{"compound": "Cl1 O1 Y1", "space_group": "P4/nmm, no. 129", "system": "Se_Cl, -1.5% biaxial strain in the (001) plane, 1/8 doping", "method": "DFT-PBEsol", "length of lattice vector a [Å]": 3.806, "lattice constant c [Å]": 6.878, "⟨d⟩ from the doped site to its 18 NNs [Å]": 3.311, "volumetric strain based on volume per atom [%]": 2.239}
{"compound": "211 MAX phase V2AlC", "method": "DFT-PBEsol", "length of lattice vector a [Å]": 2.881, "lattice constant c [Å]": 13.03, "theoretical density [g/cm³]": 4.996, "⟨dNN⟩ [Å]": 2.178, "shortest interatomic distance d_min [Å]": 1.999, "measured": "a = 2.911, c = 13.101 Å (single crystal, single-crystal X-ray diffraction), density 4.81 g/cm³ (polycrystal)"}
{"compound": "Ir1 Pd2", "space_group": "P-3m1, no. 164", "system": "Co_Ir, 1-in-9 replacement", "method": "DFT-PBE", "length of lattice vector a [Å]": 2.758, "lattice constant c [Å]": 6.758, "⟨d⟩ from the doped site to its 12 NNs [Å]": 2.731, "volumetric strain based on volume per atom [%]": -0.622}
{"compound": "Ag2 Bi1 In1 Li4", "space_group": "R3m, no. 160", "method": "DFT-PBEsol", "length of lattice vector a [Å]": 4.644, "lattice constant c [Å]": 23.08}
{"compound": "ilmenite NaBiO3", "space_group": "R-3, no. 148", "system": "Mg_Na, 1-in-6 replacement", "method": "DFT-r2SCAN", "length of lattice vector a [Å]": 5.619, "lattice constant c [Å]": 15.36, "⟨d⟩ from the doped site to its 6 NNs [Å]": 2.172, "volumetric strain based on volume per atom [%]": -2.227}
{"compound": "ordered In0.2Ga0.8P", "space_group": "Imm2, no. 44", "method": "DFT-PBE", "length of lattice vector a [Å]": 3.952, "b [Å]": 19.79, "lattice constant c [Å]": 5.595}
{"compound": "Nb2W2S5Se3", "space_group": "P3m1", "system": "V substituting for W (next to 3 S and 3 Se), 25% V", "method": "PBE+D3(BJ)", "length of lattice vector a [Å]": 3.270, "lattice constant c [Å]": 24.47, "⟨d⟩ from the doped site to its 6 NNs [Å]": 2.427, "volumetric strain based on volume per atom [%]": -0.299}
{"compound": "ordered Mg0.5Cd0.5Ag", "space_group": "Fm-3m, no. 225", "method": "DFT-PBEsol", "length of lattice vector a [Å]": 6.588, "measured": "a = 6.639 Å (diffraction)"}
{"compound": "Cl4 N1 Re1", "space_group": "I4, no. 79", "system": "Tc_Re, 1-in-4 replacement", "method": "rev-vdW-DF2", "length of lattice vector a [Å]": 8.174, "lattice constant c [Å]": 4.003, "volumetric strain based on volume per atom [%]": -0.543}
{"compound": "ZnGeN2", "space_group": "P3m1", "system": "Al substituting for Zn, 11.1% Al", "method": "DFT-PBE", "length of lattice vector a [Å]": 3.230, "lattice constant c [Å]": 5.314, "⟨d⟩ from the doped site to its 4 NNs [Å]": 1.908, "volumetric strain based on volume per atom [%]": 0.146}
{"compound": "VNbC2", "space_group": "P-6m2", "method": "DFT-PBEsol", "length of lattice vector a [Å]": 2.932, "lattice constant c [Å]": 5.490}
{"compound": "orthorhombic MgGeN2", "space_group": "Pna21", "system": "In substituting for Mg, 1 in 8", "method": "DFT (LDA)", "length of lattice vector a [Å]": 5.503, "b [Å]": 6.605, "lattice constant c [Å]": 5.198, "⟨d⟩ from the doped site to its 4 NNs [Å]": 2.179, "volumetric strain based on volume per atom [%]": 2.650}
{"compound": "MnNbP2", "space_group": "P-3m1", "method": "DFT-PBE", "length of lattice vector a [Å]": 3.319, "lattice constant c [Å]": 6.063, "theoretical density [g/cm³]": 6.022, "⟨dNN⟩ [Å]": 2.397, "shortest interatomic distance d_min [Å]": 2.347}
{"compound": "Au2 Cu1 Sn3", "space_group": "Cmc21, no. 36", "method": "DFT (LDA)", "length of lattice vector a [Å]": 4.197, "b [Å]": 22.18, "lattice constant c [Å]": 5.314}
{"compound": "Cu1 Ga1 O4 Si1", "space_group": "Cc, no. 9", "system": "Mn_Cu, 1-in-6 replacement", "method": "DFT-r2SCAN", "length of lattice vector a [Å]": 6.071, "b [Å]": 10.40, "lattice constant c [Å]": 5.686, "⟨d⟩ from the doped site to its 3 NNs [Å]": 2.041, "volumetric strain based on volume per atom [%]": 1.088}
{"compound": "ordered Cd0.5Hg0.5Te", "space_group": "P-4m2, no. 115", "system": "Li_Cd, 1-in-8 replacement", "method": "DFT-r2SCAN", "length of lattice vector a [Å]": 4.629, "lattice constant c [Å]": 6.527, "⟨d⟩ from the doped site to its 4 NNs [Å]": 2.731, "volumetric strain based on volume per atom [%]": -1.307}
{"compound": "C2 Mo1 Si1", "space_group": "R3m, no. 160", "system": "Al_Si, 1-in-7 replacement", "method": "DFT-PBEsol", "length of lattice vector a [Å]": 3.124, "lattice constant c [Å]": 16.48, "⟨d⟩ from the doped site to its 4 NNs [Å]": 2.024, "volumetric strain based on volume per atom [%]": 1.044}
{"compound": "Mg1 O5 Ti1 Zr1", "space_group": "Amm2, no. 38", "system": "N_O (next to 2 Mg and 2 Ti), 10% N doping", "method": "DFT-r2SCAN", "length of lattice vector a [Å]": 10.32, "b [Å]": 3.846, "lattice constant c [Å]": 10.18, "⟨d⟩ from the doped site to its 4 NNs [Å]": 2.110, "volumetric strain based on volume per atom [%]": 1.501}
{"compound": "ordered MoSe0.5Te1.5", "space_group": "P21/m, no. 11", "system": "As_Te (site 1 of 3), 8.33% As doping", "method": "rev-vdW-DF2", "length of lattice vector a [Å]": 6.013, "b [Å]": 3.471, "lattice constant c [Å]": 13.60, "⟨d⟩ from the doped site to its 3 NNs [Å]": 2.546, "volumetric strain based on volume per atom [%]": -2.442}
{"compound": "Mo1 S4 V1", "space_group": "Pmma, no. 51", "method": "PBE+D3(BJ)", "length of lattice vector a [Å]": 11.73, "b [Å]": 3.143, "lattice constant c [Å]": 5.457, "theoretical density [g/cm³]": 4.540, "⟨dNN⟩ [Å]": 2.351, "avg. interlayer spacing [Å]": 5.867}
{"compound": "cubic perovskite BaTiO3", "method": "DFT-PBEsol", "length of lattice vector a [Å]": 3.970, "theoretical density [g/cm³]": 6.189, "⟨dNN⟩ [Å]": 2.149, "Ti–neighbour distance averaged over the 6 closest atoms [Å]": 1.985, "measured": "a = 4.012 Å (perovskite), density 6 g/cm³ (cubic perovskite)"}
{"compound": "ordered Sn0.5Si0.5Ge2Pb", "space_group": "Amm2, no. 38", "method": "DFT-PBE", "length of lattice vector a [Å]": 4.343, "b [Å]": 8.692, "lattice constant c [Å]": 12.47}
{"compound": "ordered Ga0.2Al0.8Sb", "space_group": "Imm2, no. 44", "system": "Te_Sb (next to 4 Al), 20% Te doping", "method": "DFT-r2SCAN", "length of lattice vector a [Å]": 4.507, "b [Å]": 21.72, "lattice constant c [Å]": 6.092, "⟨d⟩ from the doped site to its 4 NNs [Å]": 2.739, "volumetric strain based on volume per atom [%]": 1.325}
{"compound": "ordered InP0.75Sb0.25", "space_group": "I-42m, no. 121", "method": "DFT-PBEsol", "length of lattice vector a [Å]": 6.035, "lattice constant c [Å]": 12.03}